Calculated properties

monoclinic Na6ZnSn2 in C2/m, (010) biaxial strain, ε = +2.4%
functional: GGA-PBEsol
density of states N(E) averaged over approximately EF ± 0.2 eV: 0.132 states/eV per atom
energy relative to the unstrained structure: 3.381 meV atom⁻¹
average in-plane stress (tensile positive): 0.865 GPa

gallium antimonide-I, (001) in-plane biaxial strain of +4.5%, no out-of-plane cell relaxation
functional: MACE-MPA-0 (machine-learned potential)
remark: without LO-TO splitting
highest-frequency Γ mode without LO–TO splitting: 178 cm⁻¹
experiment: GaSb (F-43m): highest zone-centre phonon 226 cm⁻¹ (by Raman scattering, on a bulk sample)

monoclinic Ti2Mo3Ni in Cm, P = 6 GPa
functional: GGA-PBE
longest Mo bond length in the first coordination shell: 3.013 angstrom
volumetric strain: -3.025 %

tetragonal MgSn5O6 in P4mm, (001) biaxial strain, ε = -1.5%
functional: r²SCAN+D3(BJ)
remark: doubtful
mh* (harmonic average over directions): 1.046 m_0

GaIn3N4 in P-43m
functional: GGA-PBEsol
atomic volume: 14 Å3/atom

α-beryllium bromide, ε_[001] = -3.6%, uniaxial
functional: GLLB-SC
calculated minimum direct energy gap: 8.763 eV

orthorhombic NbTi3Si4 in Pmmm, (001) biaxial strain, ε = +2.4%
functional: GGA-PBEsol
longest Si bond length in the first coordination shell: 2.903 angstrom
strain along the (001) plane normal: -2.388 %

orthorhombic HfTi2VO8 in Pmmm
functional: r²SCAN
net magnetization: 0.1 μ_B/atom

monoclinic Ir2Ni6GeSi3 in Pm
functional: SevenNet-l3i5 (machine-learned potential)
polycrystalline shear modulus in the Voigt-Reuss-Hill approximation: 41.38 GPa
modulus of elasticity (Hill average): 115.3 GPa
isotropic Poisson ratio (VRH): 0.393
polycrystalline longitudinal sound velocity: 4.825 km s⁻¹
aggregate shear-wave velocity VS: 2.023 km s⁻¹
θD^el: 295.7 K

tetragonal TiNiCuAl in P4mm, (001) biaxial strain, ε = -1.2%
functional: GGA-PBEsol
net magnetization: 0.1 μ_B/atom

GeSnS2Se2, sheet, in-plane strain: +2.4%, biaxial
functional: GGA-PBEsol
VBM depth below vacuum: 6.0 eV

monoclinic lanthanum scandate in P2/m
functional: SevenNet-0 (machine-learned potential)
compression modulus: 105 GPa